Calculated properties

At the MACE-MPA-0 (machine-learned potential) level, Ta2NbCN2 in Pm (remark: without LO-TO splitting) shows a highest zone-center phonon of 566 cm⁻¹.
According to r²SCAN, orthorhombic O6 Pb1 Sn1 Sr1 Ti1 in Pmm2 has a computed smallest direct gap of 3.159 eV.
According to PET-OMat-S (machine-learned potential), monoclinic Ir1 Pd1 Si4 Ti2 in Pm (uniaxial strain ∥ [010]: -0.75%) has an energy relative to the unstrained cell of 0.219 meV/atom and a uniaxial stress, positive in tension of -0.670 GPa.
According to r²SCAN, O2-type lithium cobaltate has a computed smallest direct gap of 1.583 eV.
According to r²SCAN, hexagonal Au2 Th1 in P6/mmm has a formation energy of -0.79 eV per atom.
According to PBE+U, monoclinic Gd1 Mn4 O12 Sr3 in Pm has a largest spin moment on one atom of 6.860 μB.
At the GGA-PBE level, MnCoAl2 in P4/mmm shows a magnetic moment of 0.55 μB per atom.
According to HSE06@PBE, trigonal Cd1 Mg1 O4 Zn2 in P3m1 has a computed smallest direct gap of 1.367 eV.
Experimentally, Nb3Sn (Pm-3n) has a volume of 18.49 Å³/atom (diffraction). According to GGA-PBEsol, A15 niobium stannide in Pm$\bar{3}$n has a volume of 18.1 Å³ per atom.
Experimentally, Ni (Fm-3m) has a saturation moment per atom of 0.616 μB (extrapolated to 0 K). According to optB86b-vdW, nickel has a magnetic moment of 0.64 μB per atom.
At the GGA-PBEsol level, rhombohedral Ge1 Si12 Sn1 in R3m shows a lattice constant a of 3.902 Å, a lattice constant c of 67.19 Å, a density of 2.971 g/cm³, a mean distance to the nearest neighbour of 2.368 Å, a shortest distance from Sn to its first shell of neighbours of 2.500 Å and a longest distance from Sn to its first shell of neighbours of 2.584 Å.
As measured, HgS (P3221) has a highest zone-centre phonon of 347.6 cm⁻¹ (cinnabar, powder, Raman spectroscopy). According to revPBE+D3(BJ), alpha-mercuric sulfide (remark: without LO-TO splitting) has a highest zone-center phonon of 312 cm⁻¹.
According to DFT-LDA, trigonal As1 Cl1 Cu1 P1 in P3m1 has a volume of 17.7 Å³ per atom.
At the DFT-LDA level, monoclinic Cd2 S1 Se1 in Pm (uniaxial strain ∥ [100]: -1.5%) shows an electron effective mass of 0.07 electron masses.
At the PW91+SOC level, tetragonal Cu1 Sb2 Si1 in P4/mmm (pressurized to 6 GPa) shows a density of states within about 0.2 eV of the Fermi level of 0.499 states/eV per atom.
At the PBE+U level, monoclinic Ge2 K3 Mn1 O7 in C2/c shows a magnetic moment of 0.31 μB per atom.
At the rSCAN level, tetragonal potassium hexachlorostannate(IV) (+3% axial strain along [001] at fixed cross-section) shows a computed smallest direct gap of 3.281 eV.
In the lab, unstrained Cd2Ta2O7 (Fd-3m) shows a band gap of 3.35 eV. According to HSE06@PBE, Cd2Ta2O7 in Fd-3m (+3% biaxial strain in the (001) plane, other dimensions held) has a computed band gap of 3.36 eV.
According to GGA-PBE, HfZrF8 in P2 (remark: doubtful) has an electron effective mass of 4.99 electron masses.
According to DFT-LDA, cubic Al2 Cu1 in Fm$\bar{3}$m (pressurized to 20 GPa) has a density of states within about 0.2 eV of the Fermi level of 0.260 states/eV per atom and a mean Fermi velocity of 11.59 10⁵ m/s.
According to Tersoff (force field), orthorhombic Ge3 Si5 in Pmm2 (biaxially strained by +2% in the (001) plane) has a lowest optical phonon at the zone centre (negative if imaginary) of 116.4 cm⁻¹.
At the GGA-PBE level, Ga2SbAs in P3m1 (P3m1 order with 38% unlike pairs) (remark: doubtful: it includes the strain energy of another functional's geometry) shows a formation energy of -0.20 eV per atom.
According to GGA-PBEsol, rhombohedral Cu1 Ga1 In1 O4 in R3m (pressurized to 7.5 GPa) has a magnetic moment of 0.14 μB per atom.
At the GGA-PBE level, hexagonal Nb1 Re1 Si1 in P$\bar{6}$2m shows a formation energy of -0.51 eV per atom.